Calculated properties

Task: estimate the N12 result for SrCaBi2O6 (space group R3).
Answer: static dielectric constant κ 19.6

Task: estimate the DFT-PBEsol result for trigonal aluminum tin oxide (AlSnO<sub>3</sub>) (space group #162).
Answer: static dielectric constant κ 10.5

Q: What does N12 give for K2SiCl6 (space group Fm-3m)?
A: The static dielectric constant κ is 8.5.

Task: estimate the DFT-PBEsol result for orthorhombic CaGeF<sub>4</sub> (space group #38).
Answer: static dielectric constant κ 17.5

Task: estimate the DFT-PBEsol result for BaSr2Zn3O6 (space group C2) (at 6 GPa).
Answer: static dielectric constant κ 13.6

Q: What does DFT-PBEsol give for trigonal SrZnAsH (space group #156) (remark: doubtful)?
A: The static dielectric constant κ is 17.3.

Q: What does r2SCAN+D3(BJ)-ATM give for monoclinic bismuth gallium oxide (BiGaO<sub>3</sub>) (space group #8) (external pressure of 6 GPa)?
A: The static dielectric constant κ is 77.2.

Task: estimate the DFT-PBEsol result for rhombohedral francium potassium fluoride (FrKF<sub>2</sub>) (space group #166) (under biaxial strain of -2.4% in the (0001) plane).
Answer: static dielectric constant κ 8.5

Q: What does DFT-PBEsol give for PbHfO3 (space group R3m)?
A: The static dielectric constant κ is 49.2.
Experiment gives PbHfO3 (Pbam) a static permittivity of 120 (powder, dielectric measurement at room temperature).

Task: estimate the DFT (r2SCAN) result for orthorhombic Be<sub>4</sub>SO<sub>3</sub> (space group #38) (under biaxial strain of +2% in the (001) plane).
Answer: static dielectric constant κ 9.5

Q: What does DFT-PBEsol give for LiSrAs (space group P-6m2) (remark: doubtful)?
A: The static dielectric constant κ is 21.4.

Task: estimate the DFT (r2SCAN) result for KCuCl2 (space group R-3m).
Answer: static dielectric constant κ 3.3